{"formula": "Bi2CdS4", "sg": "C2/m", "xc": "PBE0", "heat of formation [eV per atom]": -0.47}
{"formula": "AlCuTe₂", "sg": "No. 122", "xc": "RPBE", "heat of formation [eV per atom]": -0.35}
{"formula": "1T-TiTe₂", "xc": "optB88-vdW", "heat of formation [eV per atom]": -0.72, "experimental value": "formation enthalpy -50.9 kcal/mol, or -0.736 eV/atom"}
{"formula": "β-MnS", "xc": "r²SCAN+D3", "heat of formation [eV per atom]": -1.16, "experimental value": "formation enthalpy -47.6 kcal/mol (β, sphalerite, 298 K)"}
{"formula": "AlN", "sg": "No. 216", "xc": "rev-vdW-DF2", "heat of formation [eV per atom]": -1.55, "experimental value": "AlN (P63mc): formation enthalpy -76.1 kcal/mol (298 K, dissociation pressure)"}
{"formula": "ZnErCsSe₃", "sg": "No. 63", "xc": "HSEsol", "heat of formation [eV per atom]": -1.62}
{"formula": "PdSn2", "sg": "I41/acd", "xc": "r²SCAN+D3", "heat of formation [eV per atom]": -0.36, "experimental value": "formation enthalpy -150 kJ/mol (at 300 K, by direct drop calorimetry)"}
{"formula": "cotunnite-type SnCl₂", "sg": "No. 62", "xc": "BEEF-vdW", "heat of formation [eV per atom]": -1.18, "experimental value": "formation enthalpy -325.1 kJ/mol (298 K, tabulated standard enthalpy of formation)"}
{"formula": "MnI₂", "sg": "No. 164", "xc": "B3LYP", "remark": "it relaxed far from the starting structure", "heat of formation [eV per atom]": -0.94, "experimental value": "formation enthalpy -242.7 kJ/mol (298 K)"}
{"formula": "CdTmCsTe₃", "sg": "No. 63", "xc": "vdW-DF3-opt2", "heat of formation [eV per atom]": -1.07}
{"formula": "TaGa₃Ca₃Si₂O₁₄", "sg": "No. 150", "xc": "SCAN", "heat of formation [eV per atom]": -2.90}
{"formula": "RbTiO₅As", "sg": "No. 33", "xc": "BLYP", "heat of formation [eV per atom]": -2.18}